Simulation summary

When trigonal O$_{2}$Sn (space group P3$_{2}$21, #154) is calculated with DFT-PBEsol (remark: without LO-TO splitting), the highest phonon wavenumber at q = 0 (without LO–TO splitting) is 760 cm⁻¹. As measured, O2Sn (rutile, P42/mnm) has a highest zone-centre phonon of 776 cm⁻¹ (B2g Raman).
When BaAlGeH (space group P3m1) (on the lattice of SrAlGeH) is calculated with PET-MAD-S 1.6 (machine-learned potential) (remark: without LO-TO splitting), the highest phonon wavenumber at q = 0 (without LO–TO splitting) is 1371 cm⁻¹. Experimentally, unstrained BaAlGeH (P3m1) has a highest zone-centre phonon of 1250 cm⁻¹ (powder, infrared and inelastic neutron scattering).
When rhombohedral BiTe$_{2}$Tl (space group R$\bar{3}$m, #166) is calculated with DFT-r2SCAN (remark: without LO-TO splitting), the highest phonon wavenumber at q = 0 (without LO–TO splitting) is 111 cm⁻¹.
We ran PET-MAD-S 1.6 (machine-learned potential) on rhombohedral AsLi$_{5}$ (space group R32, #155) (remark: without LO-TO splitting) and found that its highest phonon wavenumber at q = 0 (without LO–TO splitting) is 415 cm⁻¹.
We ran DFT-PBEsol on tetragonal AlCoNbRu (space group P4mm, #99) (under biaxial strain of -2.4% in the (001) plane, other dimensions fixed) (remark: without LO-TO splitting) and found that its highest phonon wavenumber at q = 0 (without LO–TO splitting) is 398 cm⁻¹.
When MnFeCo (space group I4mm) is calculated with MACE-MPA-0 (machine-learned potential) (remark: without LO-TO splitting), the highest phonon wavenumber at q = 0 (without LO–TO splitting) is 191 cm⁻¹.
When zinc-blende GaN (space group F-43m) (+2.4% biaxial strain in the (110) plane) is calculated with GFN1-xTB (tight binding) (remark: without LO-TO splitting), the highest phonon wavenumber at q = 0 (without LO–TO splitting) is 400 cm⁻¹. In the lab, unstrained GaN (F-43m) shows a highest zone-centre phonon of 552 cm⁻¹.
We ran CHGNet 0.3.0 (machine-learned potential) on a 2D slab of MoReS$_{4}$ (in-plane ε$_{xx}$ = ε$_{yy}$ = -0.8%) (remark: without LO-TO splitting) and found that its highest phonon wavenumber at q = 0 (without LO–TO splitting) is 401 cm⁻¹.
When trigonal ordered Hf$_{0.5}$Zr$_{0.5}$S$_{2}$ (space group P$\bar{3}$m1, #164) (+1.5% (0001) biaxial strain) is calculated with PBE+D3(BJ) (remark: without LO-TO splitting), the highest phonon wavenumber at q = 0 (without LO–TO splitting) is 334 cm⁻¹.
We ran DFT (LDA) on NaYAsBr (space group R3m) (at 4 GPa) (remark: without LO-TO splitting) and found that its highest phonon wavenumber at q = 0 (without LO–TO splitting) is 224 cm⁻¹.
When orthorhombic O$_{4}$TiW (space group Cmmm, #65) is calculated with PET-OMat-S (machine-learned potential) (remark: doubtful: it relaxed to a cell whose proportions differ from the given one's by over 8%; without LO-TO splitting), the highest phonon wavenumber at q = 0 (without LO–TO splitting) is 737 cm⁻¹.
When orthorhombic IrNi$_{4}$Si$_{10}$ (space group Immm, #71) is calculated with PET-OMat-S (machine-learned potential) (remark: without LO-TO splitting), the highest phonon wavenumber at q = 0 (without LO–TO splitting) is 405 cm⁻¹.
We ran PET-OMat-S (machine-learned potential) on orthorhombic CuNiZn$_{2}$ (space group Pmmm, #47) (under biaxial strain of +2.4% in the (010) plane, other dimensions fixed) (remark: without LO-TO splitting) and found that its highest phonon wavenumber at q = 0 (without LO–TO splitting) is 209 cm⁻¹.
When LaSc2BiO6 (space group R3) is calculated with r²SCAN+D3(BJ)-ATM (remark: without LO-TO splitting), the highest phonon wavenumber at q = 0 (without LO–TO splitting) is 686 cm⁻¹.
When Ni2SiAl (space group P4/mmm) is calculated with MACE-MPA-0 (machine-learned potential) (remark: without LO-TO splitting), the highest phonon wavenumber at q = 0 (without LO–TO splitting) is 339 cm⁻¹.
When graphite (C) (space group P6$_{3}$/mmc, #194) (-1.6% (0001) biaxial strain) is calculated with DFT (LDA) (remark: without LO-TO splitting), the highest phonon wavenumber at q = 0 (without LO–TO splitting) is 1708 cm⁻¹. Experimentally, unstrained C (graphite, P63/mmc) has a highest zone-centre phonon of 1588 cm⁻¹ (E2u intralayer mode, IR active, infrared reflectance).
When cubic O$_{3}$PbTi is calculated with DFT-r2SCAN (remark: without LO-TO splitting), the highest phonon wavenumber at q = 0 (without LO–TO splitting) is 498 cm⁻¹. Measurements on O3PbTi (tetragonal perovskite, P4mm) find a highest zone-centre phonon of 626.8 cm⁻¹ (ceramic, 300 K, unpolarised Raman).
We ran GFN1-xTB (tight binding) on InGaN2 (space group P3m1) (at 3 GPa) (remark: without LO-TO splitting) and found that its highest phonon wavenumber at q = 0 (without LO–TO splitting) is 488 cm⁻¹.
We ran DFT-PBEsol on 2H-CSi (wurtzite-type initial configuration) (remark: without LO-TO splitting) and found that its highest phonon wavenumber at q = 0 (without LO–TO splitting) is 828 cm⁻¹. When CSi (3-layer polytype, F-43m) is measured, the highest zone-centre phonon is 795 cm⁻¹ (Raman).
When B1 ClLi (+1.5% (110) biaxial strain) is calculated with DFT-PBEsol (remark: without LO-TO splitting), the highest phonon wavenumber at q = 0 (without LO–TO splitting) is 203 cm⁻¹. Experiment gives ClLi (Fm-3m) a highest zone-centre phonon of 201 cm⁻¹ (film, far-infrared transmission).
When tetragonal ordered Ba$_{0.5}$Ca$_{0.5}$SnO$_{3}$ (space group P4/mmm, #123) is calculated with MACE-MPA-0 (machine-learned potential) (remark: without LO-TO splitting), the highest phonon wavenumber at q = 0 (without LO–TO splitting) is 746 cm⁻¹.
We ran DFT (LDA) on cubic ordered Sn$_{0.25}$Si$_{0.75}$C (space group P$\bar{4}$3m, #215) (remark: without LO-TO splitting) and found that its highest phonon wavenumber at q = 0 (without LO–TO splitting) is 801 cm⁻¹.
We ran DFT-PBEsol on GeSiC2 (space group R3m) (remark: without LO-TO splitting) and found that its highest phonon wavenumber at q = 0 (without LO–TO splitting) is 803 cm⁻¹.
We ran PET-MAD-S 1.6 (machine-learned potential) on PbZnSe2 (space group P3m1) (remark: doubtful: it relaxed to a cell whose proportions differ from the given one's by over 8%; without LO-TO splitting) and found that its highest phonon wavenumber at q = 0 (without LO–TO splitting) is 217 cm⁻¹.
When trigonal AuCo$_{2}$In$_{2}$ (space group P3m1, #156) is calculated with PET-OMat-S (machine-learned potential) (remark: without LO-TO splitting), the highest phonon wavenumber at q = 0 (without LO–TO splitting) is 234 cm⁻¹.
When trigonal ordered Ta$_{1.5}$Nb$_{1.5}$C$_{2}$ (space group P3m1, #156) is calculated with MACE-MPA-0 (machine-learned potential) (remark: without LO-TO splitting), the highest phonon wavenumber at q = 0 (without LO–TO splitting) is 616 cm⁻¹.
When NaN3 (space group C2/m) (at 6 GPa) is calculated with DFT-PBEsol (remark: without LO-TO splitting), the highest phonon wavenumber at q = 0 (without LO–TO splitting) is 2298 cm⁻¹.
We ran r²SCAN+rVV10 on 1T-Se$_{2}$Ta (space group P$\bar{3}$m1, #164) (under biaxial strain of -2.25% in the (0001) plane, other dimensions fixed) (remark: without LO-TO splitting) and found that its highest phonon wavenumber at q = 0 (without LO–TO splitting) is 277 cm⁻¹.
We ran MACE-MPA-0+D3(BJ) (machine-learned potential) on rhombohedral Al$_{2}$NP (space group R3m, #160) (remark: without LO-TO splitting) and found that its highest phonon wavenumber at q = 0 (without LO–TO splitting) is 654 cm⁻¹.
When Al2AsP (space group F-43m) is calculated with PET-OMAD-S (machine-learned potential) (remark: without LO-TO splitting), the highest phonon wavenumber at q = 0 (without LO–TO splitting) is 410 cm⁻¹.
We ran DFT-PBE on cubic SrTiO3 (space group Pm-3m) (at 12 GPa) (remark: without LO-TO splitting) and found that its highest phonon wavenumber at q = 0 (without LO–TO splitting) is 577 cm⁻¹. When SrTiO3 (cubic perovskite, Pm-3m) at ambient pressure is measured, the highest zone-centre phonon is 546.1 cm⁻¹ (single crystal, 300 K, FTIR reflectivity).
When trigonal ordered CdSe$_{0.5}$Te$_{0.5}$ (space group P3m1, #156) (-1.5% (0001) biaxial strain) is calculated with PET-MAD-S 1.6 (machine-learned potential) (remark: without LO-TO splitting), the highest phonon wavenumber at q = 0 (without LO–TO splitting) is 173 cm⁻¹.